| Compound | Symmetry | observed | Functional | Remark | Result |
|---|---|---|---|---|---|
| GeSi2 | C2/m, No. 12 | - | vdW-DF-cx | doubtful: it includes the strain energy of another functional's geometry | E_f 0.02 eV atom⁻¹ |
| wurtzite MgO | P63mc | MgO (Fm-3m): volume 9.34 Å³/atom (diffraction) | SevenNet-l3i5 (machine-learned potential) | - | volume per atom 12.2 Å^3/atom |